DFT results

Li2ReRh3Ru2 (space group #187) / r²SCAN / calculated density 10.78 g/cc / energy relative to competing phases 68 meV per atom / energy of cohesion 5.03 eV atom⁻¹ / total density of states (TDOS) at EF 0.90 per eV per atom
Ca3YTe4 (space group Pm-3m) / DFT-LDA / mean atomic volume 28.9 Å3/atom
LiN4Ti3 (space group #12) / PBEsol, quasi-harmonic to first order / PBEsol coefficient of linear thermal expansion (CLTE) at 300 K, averaged over the three axes 9.1 ppm/°C / linear thermal expansivity α averaged from 300 K to 1000 K using the PBEsol functional 11.1 ppm/°C / average Grüneisen parameter at 300 K (PBEsol) 1.94
Cs2I4Sr (space group #139) / r2SCAN+rVV10 / calculated density 3.76 g/cc / energy relative to competing phases 54 meV per atom / energy of cohesion 3.16 eV atom⁻¹
Cl2Hf2N (space group #164) / r2SCAN+rVV10 / mean plasma frequency ωp,∥ parallel to the layers 5.57 eV
Li2IrPt (space group Imm2), wavelength: 633, thickness: 10 / r²SCAN / C*ab 1 / α_sol (flat surface) 40 % / daylight transmission through a film of thickness 10 nm 32 % / width of the hyperbolic energy window 0.98 eV
GeHfTe4 (space group #12) / HSE / calculated bandgap energy 0.29 eV; vs lab value: GeHfTe4 (Cmc21): optical gap = 0.6 eV (assuming an indirect gap, at room temperature, from a Tauc plot of absorption)
ThO(CO3) (thorium oxycarbonate) (space group #38) / HSE / high-frequency dielectric constant 3.66 / lowest zone-centre optical mode frequency 136 1/cm / ω_max(Γ) with LO–TO splitting 1651 1/cm
Ba4O10Ti3 (space group #42) / r²SCAN / mean atomic volume 14.0 Å3/atom
HgRb2Se4Sn (space group #121) / r²SCAN / net spin moment 0.00 μ_B/atom
F10O9Zr7 (space group #55) / r2SCAN+rVV10 / mean atomic volume 13.8 Å3/atom
Cu6O12Sr5Th (space group #123) / r2SCAN+rVV10 / mean atomic volume 14.0 Å3/atom